Computed values

Task: estimate the HISS result for AlGa₂SbAs₂ in C222, No. 21.
Answer: computed band gap 0.00 eV

Q: What does r2SCAN meta-GGA give for Rh2CuV in Fm-3m (on the lattice of Rh2CuPb)?
A: The computed band gap is 0.00 eV.

Task: estimate the DFT (PBEsol) result for ZnSr₂AsSb in P2₁/m, No. 11.
Answer: computed band gap 0.27 eV

Q: What does vdW-DF-cx give for Al₇P₄Sb₃ in R3m, No. 160 (in the Ga₇P₄Sb₃ lattice)?
A: The computed band gap is 0.19 eV.

Q: What does HSE06 hybrid DFT give for K₄RbCsTe₂H₂ in I4/mmm, No. 139 (uniaxially strained by -4.5% along [110])?
A: The computed band gap is 3.09 eV.

Q: What does r2SCAN meta-GGA give for BiLa₆AsO₁₂ in R-3, No. 148?
A: The computed band gap is 2.61 eV.

Task: estimate the HSE06 hybrid DFT result for NiCo₂Ru₂ in P2/m, No. 10 ((001)-plane biaxial strain: -2%).
Answer: computed band gap 0.00 eV

Experiment gives unstrained Mg0.25Zn0.75Te (alloy, F-43m) a band gap of 2.4 eV (UV-vis-NIR transmittance).
Q: What does HSE06 hybrid DFT give for ordered Mg₀.₂₅Zn₀.₇₅Te in P-43m, No. 215 (ε_biax = +3% in the (110) plane, all other strains zero)?
A: The computed band gap is 1.95 eV.

Q: What does HSE06 hybrid DFT give for SnIn₆ZnN₈ in P-42m, No. 111?
A: The computed band gap is 0.47 eV.

Task: estimate the HSE06 hybrid DFT result for Zn₂LaSrSb₂ in P-3m1, No. 164.
Answer: computed band gap 0.00 eV

Q: What does HSE06 hybrid DFT give for IrCdNaH₆ in F-43m, No. 216 (at a pressure of 2.5 GPa)?
A: The computed band gap is 4.55 eV.

Task: estimate the N12-SX result for SnZnNa₂Se₄ in I-42m, No. 121.
Answer: computed band gap 1.76 eV